layered perovskite Sr₂RuO₄ in I4/mmm, no. 139, -1.5% (001) biaxial strain by MACE-MPA-0 (machine-learned potential) => volume 14 Å³/atom [experimental value: unstrained Sr2RuO4 (I4/mmm): volume = 13.75 Å³/atom (diffraction)]
beta-Mo₂N by CHGNet 0.3.0 (machine-learned potential) => volume 12 Å³/atom [experimental value: volume = 11.76 Å³/atom (diffraction)]
W2TiVS8 in Cmm2 by r2SCAN => volume 19 Å³/atom
MgS in P63mc by r2SCAN => volume 23 Å³/atom [experimental value: MgS (Fm-3m): volume = 17.61 Å³/atom (diffraction)]
quartz-type BPO₄ in P3₁21, no. 152 by MACE-MPA-0 (machine-learned potential) => volume 10 Å³/atom [experimental value: volume = 9.48 Å³/atom (diffraction)]
alpha-Ti, under uniaxial strain of +3% in the [112̄0] direction by MEAM (force field) => volume 18 Å³/atom [experimental value: unstrained Ti (P63/mmc): volume = 17.66 Å³/atom (diffraction)]
Ba1 Ni1 O6 Sr1 W1 in F4̄3m, no. 216, under uniaxial strain of -0.8% in the [001] direction by PET-OMat-S (machine-learned potential) => volume 13 Å³/atom
Ga1 O4 P1 in I4̄, no. 82 by PBEsol => volume 15 Å³/atom [experimental value: Ga1 O4 P1 (P3121): volume = 12.74 Å³/atom (293 K, diffraction)]
O6 Ru1 Sn1 Sr2 in I4/m, no. 87 by PBE (remark: not the ground state) => volume 13 Å³/atom
Mg2 Sb1 Te2 in P6₃/mmc, no. 194 by LDA => volume 27 Å³/atom
ordered Hf₀.₂₅Ti₀.₇₅O₂ in Immm, no. 71, +2.4% (001) biaxial strain by PBE => volume 12 Å³/atom
rock-salt TaC in Fm-3m by LDA => volume 11 Å³/atom [experimental value: volume = 11.04 Å³/atom (diffraction)]